crystal & space group & system & theory & remark & result & experimental value \\
\hline
ScZn$_{3}$ & No. 194 & - & DFT (PBEsol) & - & atomic volume 15.7 Å3/atom & - \\
Hf2WSb & P4/mmm & - & MS1 & - & mean density of states in a window of roughly ±0.2 eV centred on E$_{F}$ 0.681 states/eV per atom; avg. Fermi velocity v$_{F}$ 4.403 10⁵ m/s & - \\
La$_{3}$As$_{2}$Sb & No. 164 & - & MACE-MPA-0 (machine-learned potential) & - & ΔH$_{f}$ -1.47 eV per atom & - \\
orthorhombic magnesium germanium nitride & No. 33 & - & r2SCAN meta-GGA & - & ΔH$_{f}$ -0.73 eV per atom & - \\
Pd$_{2}$In$_{3}$ & No. 164 & +2.4% [0001] uniaxial strain & r2SCAN+SOC & - & atomic volume 20.1 Å3/atom & - \\
Co$_{4}$AlIn$_{2}$Ge & No. 47 & biaxially strained by +3% in the (001) plane & GAM & - & net magnetization 0.34 μB/atom & - \\
RbInC$_{2}$O$_{6}$ & No. 148 & - & DD-r2SCANH & - & theoretical minimum direct band gap 8.524 eV & - \\
ScGaIn$_{2}$S$_{6}$ & No. 6 & - & r2SCAN meta-GGA & - & bulk modulus 36 GPa & - \\
TiVW & No. 107 & - & r2SCAN+rVV10 & - & atomic volume 15.2 Å3/atom & - \\
ScAsSe3 & P21/m & - & DFT (PBEsol) & doubtful & static dielectric constant 53.9 & - \\
magnesium metavanadate (MgV$_{2}$O$_{6}$) & No. 12 & - & PET-OMAD-S (machine-learned potential) & - & atomic volume 13.1 Å3/atom & volume = 11.28 Å³/atom (diffraction) \\
CsH$_{2}$SI & No. 51 & with the lattice vectors of RbH$_{2}$SI & DFT (PBEsol) & - & lowest optical-branch frequency at the BZ center (negative for an imaginary mode) -25.50 1/cm; mean high-frequency relative permittivity 2.983; static refractive index n(0) averaged over directions 1.727 & - \\
MgF2 & Pa-3 & at 4 GPa & HSE06+BSE & - & binding energy of the lowest zero-momentum exciton 1.478 eV; energy of the first bright exciton 8.220 eV; RI at 589 nm (incl. excitons) 1.455 & MgF2 (sellaite) at ambient pressure: refractive index = 1.378 (single crystal, at 589 nm, single listed index) \\
WVS3Te & P3m1, No. 156 & - & rVV10 & without LO-TO splitting & ω$_{max}$(Γ) 385 1/cm & - \\
NaAlAsH & No. 186 & +2% [11$\bar{2}$0] uniaxial strain & DFT (PBEsol) & - & static dielectric constant 11.3 & - \\
ScCu$_{4}$Sn & No. 216 & - & DFT (PBEsol) & - & mean density of states in a window of roughly ±0.4 eV centred on E$_{F}$ 0.584 states/eV per atom & - \\
BaSbBiO6 & P312 & - & AM05 & - & theoretical minimum direct band gap 1.671 eV & - \\
Lu$_{4}$Au$_{3}$Li & No. 123 & - & DFT (PBEsol) & - & atomic volume 21.4 Å3/atom & - \\
cesium peroxide (CsO) & No. 64 & +1.5% [010] uniaxial strain & r2SCAN meta-GGA & - & atomic volume 26.4 Å3/atom & unstrained CsO (Immm): volume = 26.11 Å³/atom (diffraction) \\
InGa$_{2}$P$_{2}$As & No. 119 & - & r2SCAN meta-GGA & - & ΔH$_{f}$ -0.43 eV per atom & - \\
Cs3KPt2H4 & P-4m2 & - & PET-OMAD-S (machine-learned potential) & - & isotropic shear modulus μ (Hill approximation) 3.29 GPa; E$_{Hill}$ 9.16 GPa; elastic stiffness coefficient c$_{11}$ 32.00 GPa; elastic stiffness coefficient c$_{12}$ 11.53 GPa; elastic stiffness coefficient c$_{13}$ 6.69 GPa; elastic stiffness coefficient c$_{33}$ 19.28 GPa & - \\
SiC & Imm2 & +0.8% biaxial strain in the (100) plane & GFN1-xTB (tight binding) & - & theoretical minimum direct band gap 1.822 eV & unstrained SiC (cubic, F-43m): smallest direct gap = 6.0 eV (300 K) \\
Ti$_{5}$Ta & No. 189 & - & PET-OMat-S (machine-learned potential) & doubtful: the cell is unstable against strain in DFT & elastic stiffness coefficient c$_{11}$ 114.4 GPa; elastic stiffness coefficient c$_{12}$ 150.3 GPa; elastic stiffness coefficient c$_{13}$ 95.46 GPa; elastic stiffness coefficient c$_{33}$ 193.8 GPa; elastic stiffness coefficient c$_{44}$ 21.91 GPa & - \\
TiIrRhCu & No. 47 & - & HSE06 hybrid DFT & - & mean density of states in a window of roughly ±0.2 eV centred on E$_{F}$ 0.651 states/eV per atom; avg. Fermi velocity v$_{F}$ 3.623 10⁵ m/s & - \\
Ta2SiC & P63/mmc & - & HSE06 hybrid DFT & - & lowest optical-branch frequency at the BZ center (negative for an imaginary mode) 86.65 1/cm & - \\
SrTl2O2 & R-3m & - & rev-vdW-DF2 & doubtful: two programs disagree under rev-vdW-DF2 & Poisson's ratio (Voigt–Reuss–Hill average) 0.272 & - \\
Ta$_{3}$Mo & No. 10 & - & HSE06 hybrid DFT & - & theoretical E$_{gap}$ 0.00 eV & - \\
Ba$_{2}$ScBiO$_{6}$ & No. 148 & - & MACE-MPA-0+D3(BJ) (machine-learned potential) & without LO-TO splitting & ω$_{max}$(Γ) 702 1/cm & - \\
W$_{5}$MoN$_{6}$ & No. 156 & - & DFT-LDA & - & ΔH$_{f}$ -0.65 eV per atom & - \\
ordered BaTe$_{0.75}$Se$_{0.25}$ & No. 221 & with the lattice vectors of Ba$_{4}$PoTe$_{3}$ & rMS-RPBEl & - & theoretical minimum direct band gap 2.199 eV & - \\
NbV$_{2}$Fe$_{3}$Ir$_{3}$Ni$_{3}$ & No. 2 & - & r2SCAN meta-GGA & doubtful & mean density of states in a window of roughly ±0.4 eV centred on E$_{F}$ 0.491 states/eV per atom; near-E$_{F}$ spin polarization -54.56 %; highest Γ-point phonon frequency of the simulation cell 268.5 1/cm; largest atomic spin magnetic moment 2.795 Bohr magnetons; excess enthalpy over a mechanical mixture of Pmmm VFeIrNi and Pmmm NbFeIrNi 6.681 meV/atom & - \\
SnGeSi & No. 44 & - & vdW-DF-cx & - & atomic volume 20.3 Å3/atom & - \\